Task: estimate the r²SCAN result for Ca5Mn3Tc8O24 [R3].
Answer: density ρ 5.55 g cm⁻³ and atomisation energy per atom 5.61 eV atom⁻¹

Q: What does PBEsol give for Tl2Cd3Te4 [P4_2/nnm]?
A: The volume is 32 Å³ per atom.

Task: estimate the r²SCAN result for K3CoO4 [I-42m].
Answer: net magnetic moment μ 0.0 Bohr magnetons per atom

Task: estimate the r²SCAN result for CaPt3B [P4mm].
Answer: modulus of rigidity 41.2 GPa and Young's modulus 115 GPa

Task: estimate the r2SCAN+U result for monoclinic SFWO.
Answer: maximum magnetic moment on an individual atom 3.48 μ_B, magnetic polarization J 0.00 T and energy advantage of parallel spin alignment over the best alternative arrangement -5 meV per magnetic atom
In the lab, it shows an ordered moment of 3.86 μB (for Fe, 10 K, neutron powder diffraction).

Task: estimate the HSE06 result for CuTe2I [P2_1/c].
Answer: theoretical E_g 1.5 eV
In experiments on CuTe2I (P21/c), the optical gap is 1.2 eV (single crystal, 298 K, spectral reflectance).

Task: estimate the r2SCAN+rVV10 result for Cs7Th6Br6Cl25 [R-3].
Answer: net magnetic moment μ 0.0 Bohr magnetons per atom

Task: estimate the r2SCAN+U result for Co4Sb2O7 [P3m1].
Answer: maximum magnetic moment on an individual atom 2.52 μ_B, magnetic polarization J 0.00 T and energy advantage of parallel spin alignment over the best alternative arrangement -34.9 meV per magnetic atom

Task: estimate the HSE06 result for Eu2AlSiO6 [P4/mmm].
Answer: volume 10 Å³ per atom

Task: estimate the r²SCAN result for TcC4N3 [R-3c].
Answer: net magnetic moment μ 0.0 Bohr magnetons per atom

Q: What does PBE give for Ni2BeB2 [Cmmm]?
A: The ΔE_f is -0.2 eV atom⁻¹.

Q: What does r²SCAN give for VFeNi2 [Pmmm]?
A: The ΔE_f is -0.1 eV atom⁻¹.

Q: What does r2SCAN+U give for Mn7O12 [C2/m]?
A: The volume is 11 Å³ per atom.

Task: estimate the r2SCAN+U result for Li2BaNiO4 [I-42m].
Answer: theoretical E_g (direct) 0.45 eV

Q: What does r2SCAN+rVV10 give for CrVO(PO4) [Imma]?
A: The density ρ is 4.05 g cm⁻³ and the atomisation energy per atom is 5.78 eV atom⁻¹.

Task: estimate the r²SCAN result for BaYCuTe2S [Cmcm].
Answer: theoretical E_g 0.8 eV

Q: What does HSE06 give for Li2CdHfS4 [Pmn2_1]?
A: The theoretical E_g (direct) is 3.95 eV.

Q: What does r²SCAN give for CsMnVSe4 [I-4]?
A: The volume is 32 Å³ per atom.

Q: What does r2SCAN+rVV10 give for LiCuO2 [Imm2]?
A: The volume is 11 Å³ per atom.

Q: What does r2SCAN+U+rVV10 give for Na3MnThCl9 [P321]?
A: The volume is 26 Å³ per atom.

Task: estimate the r²SCAN result for CsGeICl2 [Cm].
Answer: net magnetic moment μ 0.0 Bohr magnetons per atom

Task: estimate the r²SCAN result for NaFe2O2N [Cm].
Answer: maximum magnetic moment on an individual atom 3.38 μ_B, magnetic polarization J 0.00 T and energy advantage of parallel spin alignment over the best alternative arrangement -597 meV per magnetic atom

Task: estimate the r²SCAN result for anhydrous zinc sulfate (ZnSO4) [I-4].
Answer: theoretical E_g 5.3 eV

Task: estimate the r2SCAN+U result for KFeVO4 [Cc].
Answer: density ρ 2.97 g cm⁻³ and decomposition energy (negative if stable) 32 meV atom⁻¹